{"formula": "rhombohedral HfTiCN", "sg": "R3m", "case": "(11-20)-oriented surface, 7.8 Å film", "xc": "GGA-PBEsol", "work function [eV]": 3.38}
{"formula": "R8 Ge", "sg": "R-3", "xc": "GGA-PBEsol", "volume [Å³ per atom]": 20.6, "experiment": "Ge (Fd-3m): volume 22.63 Å³/atom (298 K, diffraction)"}